We ran HSE06 on MnAl2 in P4/mmm (spins parallel) (remark: doubtful) and found that its largest spin moment on one atom is 2.642 μB.

When KGdO2 in R-3m is calculated with HSE06, the largest spin moment on one atom is 6.843 μB.

When FePbIn2Cl6 in R-3 is calculated with r²SCAN, the largest spin moment on one atom is 3.457 μB.

When FeLaO3 in Imma is calculated with PBEsol+U, the largest spin moment on one atom is 4.095 μB and the energy relative to the P4/mbm structure is -33.52 meV/atom. As measured, FeLaO3 (orthorhombic perovskite, Pnma) has an ordered moment of 4.6 μB (for Fe).

We ran AM05+U on BaLaFeSnO6 in Pc (spins alternating (001) planes) and found that its largest spin moment on one atom is 4.333 μB.

When rutile MnO2 is calculated with r²SCAN, the largest spin moment on one atom is 2.397 μB. Measurements on it find an ordered moment of 2.34 μB (rutile, for Mn, neutron scattering).

When CrNi6P in P4/mmm is calculated with r²SCAN, the largest spin moment on one atom is 2.977 μB.

We ran LDA on GdSCl in P4/nmm and found that its largest spin moment on one atom is 6.886 μB.

We ran r²SCAN+SOC on ErZrBi in P4/nmm and found that its largest spin moment on one atom is 2.529 μB and its largest orbital moment on one atom, in size is 1.964 μB.

When Y2CoMoO6 in R-3 is calculated with PBEsol (remark: not the ground state; doubtful), the largest spin moment on one atom is 1.848 μB.

When TaCoPd6 in P-6m2 (on the lattice of TaNbPd6) is calculated with HSE06, the largest spin moment on one atom is 2.456 μB.

When ilmenite TiNiO3 is calculated with PBEsol+SOC (remark: not the ground state), the largest spin moment on one atom is 1.501 μB and the largest orbital moment on one atom, in size is 0.144 μB. Measurements on TiNiO3 (R-3) find an ordered moment of 2.3 μB (for Ni, neutron diffraction).

When U3Sb4 in I-43d (+1.6% biaxial strain in the (111) plane) is calculated with r²SCAN, the largest spin moment on one atom is 2.251 μB. In experiments on unstrained U3Sb4 (Th3P4 type, I-43d), the ordered moment is 2.36 μB (for U, U5-6 sites, net moment along [001]).

We ran LDA on MgZrCoIn in F-43m (on the lattice of MgZrIrIn) (remark: doubtful) and found that its largest spin moment on one atom is 0.000 μB, its elastic constant C11 is 127.8 GPa and its elastic constant C12 is 77.17 GPa.

We ran PBEsol on Mn2Mo3Pt2Ni3 in P4/mmm (+1% biaxial strain in the (110) plane) (remark: doubtful: a reported test of magnetic order or of stability may not show what is said of it) and found that its largest spin moment on one atom is 3.347 μB.

When ZnNiFeTi in F-43m (in the TiFeNiAl lattice) is calculated with HSE06, the largest spin moment on one atom is 0.007 μB.

When CuUAs2 in P4/nmm ((001) biaxial strain, ε = +1.5%) is calculated with LDA (remark: doubtful: differences from other cells or methods may come from unequal k-meshes, smearings or other settings), the largest spin moment on one atom is 1.783 μB.

When cubic NiO is calculated with HSEsol (remark: not the ground state), the largest spin moment on one atom is 1.730 μB. Measurements on it find an ordered moment of 2.2 μB (for Ni, 300 K, magnetic X-ray scattering).

We ran AK13 on CuUBa2O6 in I4/m and found that its largest spin moment on one atom is 0.604 μB.

We ran AM05 on GaFeInF6 in C2 and found that its largest spin moment on one atom is 3.633 μB.

We ran r²SCAN+rVV10 on MnSr2Br6 in R-3 and found that its largest spin moment on one atom is 4.517 μB.

We ran HSE06 on SnCuF6 in I4/m and found that its largest spin moment on one atom is 0.870 μB.

We ran PBEsol on FeNO4 in C2 and found that its largest spin moment on one atom is 3.840 μB.

When RbCrSe2O8 in P-3 (on the lattice of RbCrS2O8) is calculated with HSE06, the largest spin moment on one atom is 2.849 μB.

We ran PBEsol on URb2Br6 in Fm-3m ((001) biaxial strain, ε = +4.5%) and found that its largest spin moment on one atom is 1.919 μB, its energy relative to the unstrained cell is 5.267 meV/atom and its mean in-plane stress, positive in tension is 0.495 GPa.

When NpBr4 in I41/amd ((100) biaxial strain, ε = +0.75%) is calculated with r²SCAN, the largest spin moment on one atom is 3.091 μB, the energy relative to the unstrained cell is 0.746 meV/atom and the mean in-plane stress, positive in tension is 0.493 GPa.

We ran optPBE-vdW on IrY6O12 in R-3 (uniaxial strain ε = +4.5% along [0001]) and found that its largest spin moment on one atom is 1.571 μB.

When PdMnSeS3 in Cm (uniaxial strain ε = +1.6% along [010]) is calculated with PBEsol+SOC, the largest spin moment on one atom is 2.822 μB and the largest orbital moment on one atom, in size is 0.009 μB.

When GaMnGe in P4/nmm (FM ordering) is calculated with AM05 (remark: doubtful: the result may owe much to the strain of another method's geometry), the largest spin moment on one atom is 2.365 μB. In the lab, GaMnGe (Cu2Sb type, P4/nmm) shows an ordered moment of 1.66 μB (for Mn, M(I) site).

We ran HSE06 on HgCoF2 in R-3m (spin-parallel state) and found that its largest spin moment on one atom is 2.680 μB.

When Mn2N in Pbcn (FM ordering) is calculated with HSE06, the largest spin moment on one atom is 2.858 μB. Measurements on Mn2N (ξ-Fe2N type, Pbcn) find an ordered moment of 1.4 μB (for Mn, 230 K, neutron diffraction).

When PtVSe3Te in Cm (under biaxial strain of +3% in the (100) plane, other dimensions fixed) is calculated with r²SCAN+D3(BJ), the largest spin moment on one atom is 1.428 μB, the energy relative to the unstrained cell is 18.86 meV/atom and the mean in-plane stress, positive in tension is 4.255 GPa.